Simulation summary

Calculations on Bi3AsS3 (P2_1/m) with HSE yield a computed energy band gap of 0.95 eV.

Measurements on bulk BaMgF4 (Cmc21) find an optical gap of 9.5 eV (absorption onset from transmission and excitation spectra). Calculations on a (010)-oriented barium magnesium fluoride surface (Cmc2_1) (7.3 Å slab) with GGA-PBEsol yield a computed energy band gap of 6.72 eV.

Calculations on a (001)-oriented Fe2Pt2Ni5 surface (C2/m) (12.5 Å slab) with HSE yield a computed energy band gap of 0.00 eV.

Calculations on a (010)-oriented Ti3VC2N2 surface (Cm) (5.9 Å slab) with HSE yield a computed energy band gap of 0.00 eV.

With GGA-PBEsol, we obtain for a (10-10)-oriented Zr6CN2 surface (P-31m) (4.9 Å slab) a computed energy band gap of 0.00 eV.

Calculations on a (110)-oriented Mg5LaAg4 surface (P4/mmm) (9.3 Å slab) with r2SCAN+D3(BJ)+SOC yield a computed energy band gap of 0.00 eV.

As measured, bulk AuPb3 (I-42m) has a band gap of 0 eV (a metal, no gap). Calculations on a (101)-oriented AuPb3 surface (I-42m) (8.0 Å slab) with MS-B86bl yield a computed energy band gap of 0.00 eV.

Calculations on a (100)-cut slab of CaZn2AlSi (thickness ≈ 12 Å, indexed as {100} in the underlying tetragonal cell, Sr substituted for the outermost Ca) with HSEsol+SOC yield a computed energy band gap of 0.00 eV.

Calculations on a (100)-oriented ZrAsS surface (Immm) (8.9 Å slab) with HSE yield a computed energy band gap of 0.00 eV.

Experiment gives bulk AgSbTe2 (rocksalt, Fm-3m) a band gap of 0.01 eV. Calculations on a (010)-oriented silver antimony telluride surface (C2/m) (6.5 Å slab) with HSE yield a computed energy band gap of 0.00 eV.

Calculations on a (110)-oriented Cs2RbFeF6 surface (Fm-3m) (13.0 Å slab) with LDA yield a computed energy band gap of 1.37 eV.

With HISS, we obtain for a (010)-oriented Ti3Pt2PdZn2Al surface (Amm2) (6.4 Å slab) a computed energy band gap of 0.00 eV.

Calculations on KCdAs (P4/nmm) with optB88-vdW yield a computed energy band gap of 0.19 eV.

Calculations on a (110)-cut slab of HfZrAg2 (around 7 Å in thickness) with GGA-PBEsol yield a computed energy band gap of 0.00 eV.

Calculations on KAgReCl6 (P312) with r²SCAN (remark: doubtful: the result may have an error that comes from the set-up or the analysis) yield a computed energy band gap of 0.95 eV.

With GGA-PBEsol, we obtain for a (11-20)-oriented ScAgTe2 surface (R3m) (6.3 Å slab) a computed energy band gap of 0.74 eV.

Calculations on a (110)-oriented TiRuRhAl surface (F-43m) (6.4 Å slab) with WC yield a computed energy band gap of 0.00 eV.

Calculations on the (0001) surface of Ca3InN3 (P63/m) (10.0 Å film) with GGA-PBEsol yield a computed energy band gap of 0.89 eV.

With HISS, we obtain for a (010)-oriented ScNb2B4 surface (Immm) (8.4 Å slab) a computed energy band gap of 0.00 eV.

With r2SCAN+D3(BJ), we obtain for Nb6SnWS16 (Pm) a computed energy band gap of 0.00 eV.

With HSE, we obtain for a (001)-oriented HfCo4Ge6 surface (I-42m) (4.3 Å slab) a computed energy band gap of 0.00 eV.

With sX-LDA, we obtain for a (101)-cut slab of BaCaAsF (thickness ≈ 8 Å, indices referred to the ordered cell, Pb substituted for the outermost Ca) a computed energy band gap of 1.13 eV.

With r2SCAN+SOC, we obtain for Mg2La3In (P4/mmm) a computed energy band gap of 0.00 eV.

Calculations on InGaAl3O8 (Cm) with rMS-RPBEl yield a computed energy band gap of 0.00 eV.

With mBEEF, we obtain for a (100) film of HfTa2Al2 (about 11 Å thick (on the ordered crystal's own axes), with In for the outermost Al) a computed energy band gap of 0.00 eV.

In experiments on WMoS2Se2 (alloy, P63/mmc), the optical gap is 1.74 eV (nanostructure, UV-Vis absorbance). Calculations on WMoS2Se2 (C2/m) with HSEsol yield a computed energy band gap of 1.42 eV.

Calculations on a (111)-cut slab of CoPt3 (ca. 11 Å thick, outermost cobalt exchanged for zinc) with HSE yield a computed energy band gap of 0.00 eV.

Calculations on Sc2C (R-3m) with BEEF-vdW yield a computed energy band gap of 0.00 eV.

With GGA-PBEsol, we obtain for CaBiTeSeBr (C2/m) a computed energy band gap of 1.49 eV.

With r²SCAN, we obtain for a (001)-oriented RbBeF3 surface (P2_12_12_1) (12.5 Å slab) a computed energy band gap of 7.44 eV.

With HSE, we obtain for Cd3Hg2Se3S2 (Cm) a computed energy band gap of 0.95 eV.

Calculations on LaY3In2 (Pmc2_1) with BEEF-vdW yield a computed energy band gap of 0.00 eV.